Calculated properties

- SrNi2F6 [P-31m]: r²SCAN (remark: the magnetic order is undecided) magnetization M 0.44 Bohr magnetons per atom
- Pr3Nd2Te6 [C2/m]: rev-vdW-DF2 enthalpy of formation -1.49 eV atom⁻¹
- In2Ga [I4/mcm]: r2SCAN+rVV10 shear elastic modulus 5 GPa, E 15 GPa
- K6Co2O7 [P21/c], (001) surface: r2SCAN+U surface energy per unit area 0.50 J/m2
- cubic PbTiO3 [Pm-3m]: r²SCAN bulk modulus K 193 GPa; vs measured: PbTiO3 (tetragonal perovskite, P4mm): bulk modulus = 88 GPa (single crystal, Brillouin light scattering)
- rocksalt SrPo, temperature: 300, carriers: holes, doping: 19: r²SCAN thermoelectric power factor (PF) anisotropy ratio, best/worst axis, with hole doping optimized for the best axis (AMSET, T = 300 K) 1.0, dimensionless figure of merit at 300 K, optimized over hole concentration, for an assumed phonon thermal conductivity 0.34, deformation potential constant for holes 1.0 eV, high-frequency dielectric constant used as input to AMSET 6.1, static dielectric constant used in AMSET 11.3, effective polar phonon energy 17 meV
- SbAs3Se6 [P-1]: r2SCAN+rVV10 atomic volume 26.9 Å³ per atom
- K2Zn3Se4 [Ibam]: HSE calculated electronic band gap 2.94 eV; vs measured: K2Zn3Se4 (P2/c): band gap = 2.97 eV (powder, diffuse reflectance)
- CdIn2SnAs4 [I-42m]: r²SCAN magnetization M 0.00 Bohr magnetons per atom
- Zr6Tc5Au [Immm]: r²SCAN shear elastic modulus 73 GPa, E 191 GPa
- CoGe2 [Fm-3m], (111) surface, no spin: r²SCAN surface energy per unit area 0.99 J/m2
- wurtzstannite Cu2ZnSiSe4: DD-RSH-CAM with spin-orbit coupling calculated electronic band gap 2.20 eV; vs measured: band gap = 2.2 eV (wurtz-stannite, 300 K, indirect)
- Ti5TaC6 [C2/m]: r²SCAN intraband plasma energy at the r2SCAN level 4.76 eV, electrical resistivity of a square nanowire 8 nm wide at 300 K (r2SCAN) 34.0 uOhm cm, r2SCAN electron-phonon resistivity at 77 K in the Ziman approximation 0.72 uOhm cm, Drude relaxation time at 300 K 16.2 fs, r2SCAN relative temperature coefficient of the electron-phonon resistivity, d(ln ρ)/dT, at 300 K 0.524 % per K, resistivity ratio of the least conductive to the most conductive direction at the r2SCAN level 1.04
- UAl [Cmcm]: r²SCAN D_calc 11.42 g/cm3, energy relative to competing phases 113 meV per atom, cohesive energy per atom 4.62 eV atom⁻¹, density of states at the Fermi energy 1.31 per eV per atom
- V8Sn [R-3]: GGA-PBEsol D_calc 7.04 g/cm3, energy relative to competing phases 17 meV per atom, density of states at the Fermi energy 1.38 per eV per atom
- MgBe2As2 [P-3m1]: HSE enthalpy of formation -0.43 eV atom⁻¹
- Ga2SnTe [I-42d]: Boltzmann equation in r2SCAN+rVV10 wave-like tunneling fraction of the lattice thermal conductivity at 300 K from the Boltzmann transport equation with r2SCAN 1.59 %, lattice thermal conductivity anisotropy ratio κ_max/κ_min at 300 K (BTE, r2SCAN) 1.15, lattice thermal conductivity along the least conductive direction at 300 K (BTE, r2SCAN) 8.45 W/m-K, mean fractional phonon linewidth at T = 300 K from r²SCAN Boltzmann transport calculations 1.20 %, average lattice thermal conductivity at 300 K (r2SCAN+rVV10) 9.29 W/m-K
- zincblende AlAs [F-43m]: strained cells' stresses (r2SCAN) longitudinal elastic modulus (AMSET input) 136 GPa
- Ga2Sn2Se5 [Pna21]: HSE calculated E_g^dir 2.13 eV
- BeTe [F-43m]: strained cells' levels (r2SCAN, without spin-orbit coupling) deformation potential constant E_1 for electrons 2.8 eV
- wurtzite MgTe [P63mc], temperature: 300: HSE lattice thermal cond. κ_latt ∥ c (T = 300 K, HSE06, Boltzmann eq.) 17.28 W/m-K
- Cu2BeGeSe4 [I-4]: r²SCAN total (electronic + ionic) dielectric constant 12.3
- Ag2InAlTe4 [I-4]: r²SCAN enthalpy of formation -0.41 eV atom⁻¹
- CaNi2F6 [P-31m]: r2SCAN+U (remark: without scattering by spins) κ_L along a at 300 K (BTE, r2SCAN+U) 8.83 W/m-K, lattice contribution to the thermal conductivity along b at 300 K (Peierls–Boltzmann equation, r2SCAN with a Hubbard U correction) 8.83 W/m-K, c-axis lattice thermal conductivity at 300 K from the Boltzmann transport equation with r2SCAN+U 5.74 W/m-K, largest eigenvalue of κ_lat (r2SCAN+U, phonon BTE, T = 300 K) 8.83 W/m-K, directionally averaged isotopically pure lattice thermal conductivity κ_lat at 300 K from the Boltzmann transport equation with r²SCAN+U 7.85 W/m-K